At the r2SCAN meta-GGA level, Ba₂SrAl₂SnO₉ (P3̄m1, #164) shows a ρ of 6.068 g/cm^3, a mean NN distance of 2.105 angstrom, a cell parameter a of 5.598 angstrom, a cell length c of 6.847 angstrom, a Sr–neighbour distance averaged over the 12 closest atoms of 2.770 angstrom and a Ba–neighbour distance averaged over the 12 closest atoms of 2.813 angstrom.
According to HSE06 hybrid DFT, the (001) surface of Cs2BaI4 (C2/m) (9.3 Å film) has a surface energy σ of 0.09 J/m2.
At the r2SCAN meta-GGA level, the (001) surface of ScNi8P2 (C2/m) (20.2 Å film) shows an electronic density of states near the Fermi level (within about 0.2 eV) of 0.673 states/eV per atom.
According to SevenNet-l3i5 (machine-learned potential), Y₅SbBi₄ (Immm, #71) has an incompressibility of 55 GPa.
At the PET-OMat-S (machine-learned potential) level, a neutral Y vacancy in YMn2Ge2 (I4/mmm) (25-atom cell, from the pure elements) shows a formation energy of 3.69 eV.
At the PET-OMat-S (machine-learned potential) level, a neutral Ge-on-Ta antisite (6-fold site) in Ti₃Ta₃Ge₄ (C2, #5) (vs. pure elements, 30 atoms/cell) shows a formation energy of 2.74 eV.
According to WC, FeB (Cmcm, #63) has an electronic density of states near the Fermi level (within about 0.4 eV) of 0.782 states/eV per atom, a spin polarization near EF of -51.33 % and a maximum local spin moment of 1.167 μB. In experiments on FeB (Pnma), the ordered moment is 1.1 μB (for Fe, 4 K, magnetisation).
According to optB88-vdW, a neutral Br-on-Cl antisite in a sheet of AgBrCl (36-atom supercell) (remark: doubtful) has a work function Φ of 6.27 eV.
According to GGA-PBEsol, TaMnFeSn(110) (F4̄3m, #216) (6.4-Å-thick slab) (remark: doubtful) has a work function Φ of 4.55 eV.
At the r2SCAN meta-GGA level, In₂SnTeO₈ (Cmmm, #65) shows a cell parameter a of 6.654 angstrom, a b-axis lattice constant of 6.954 angstrom, a cell length c of 6.426 angstrom, a ρ of 6.746 g/cm^3, a mean NN distance of 1.973 angstrom and a shortest interatomic distance of 1.915 angstrom.
At the r2SCAN+SOC level, Ti₂Ga₃ (P4/m, #83) shows a computed E_gap of 0.00 eV.
According to r2SCAN meta-GGA, Nb₂CuZn₃ (P6₃/mmc, #194) has a cell parameter a of 5.032 angstrom and a cell length c of 7.901 angstrom.